PbSrTi2O6 in P4mm was studied in WC, where its formation energy equals -2.92 eV/atom. Within SevenNet-l3i5 (machine-learned potential), MgCd3Zn2O6 in P3m1 is found to have a volume of 14.6 Å³/atom. Ta2HfN3 in P-6m2 was studied in PET-OMat-S (machine-learned potential), where its formation energy equals -1.08 eV/atom. In experiments on SiC (cubic, F-43m), the formation enthalpy is -65 kJ/mol. SiC in C2/m was studied in PBE (remark: doubtful: it includes the strain energy of another functional's geometry), where its formation energy equals 0.44 eV/atom. As measured, NiFe (alloy, Fm-3m) has a saturation moment per atom of 1.64 μB (magnetic induction). NiFe in R-3m was studied in PBE, where its magnetic moment equals 1.61 μB/atom. Within PBEsol, a sheet of NbW2S6 (+2.4% uniaxial strain along a shortest lattice vector) is found to have a work function of 5.80 eV. Within PBE, RbOH in Cmcm (-2% biaxial strain in the (001) plane) is found to have an energy relative to the unstrained cell of 1.657 meV/atom and a mean in-plane stress, positive in tension of -0.554 GPa. InGaNAs in R3m was studied in vdW-DF (remark: without LO-TO splitting), where its highest zone-center phonon equals 445 cm-1. TiGeSi4N8 in I-4 was studied in GFN1-xTB (tight binding), where its lowest optical phonon at the zone centre (negative if imaginary) equals 165.3 cm⁻¹. Ca2Cr2Rh3C4 in Fmmm was studied in PBE, where its volume equals 12.6 Å³/atom. SnPb3Ge4 in Pmm2 was studied in MACE-MPA-0 (machine-learned potential), where its shear modulus (Hill average) equals 12.68 GPa and its Young's modulus (Hill average) equals 33.66 GPa. Within PBEsol, K5AgTe3 in P-62m (lattice parameters set to K5AgSe3 values) (remark: without LO-TO splitting) is found to have a highest zone-center phonon of 208 cm-1. Within PBE, HfSnO4 in P2_1/m is found to have a mean distance from the Sn site to its 5 nearest neighbours of 2.116 Å. In2GaYN4 in Pm (under an applied pressure of 6 GPa) was studied in PBEsol, where its volume equals 14.3 Å³/atom. ZnAl2O4 spinel in Fd-3m was studied in PBEsol, where its theoretical band gap equals 3.97 eV. Within r²SCAN, Cu2LiScF6 in Fm-3m (under an applied pressure of 6 GPa) is found to have an electron effective mass of 0.50 m_e.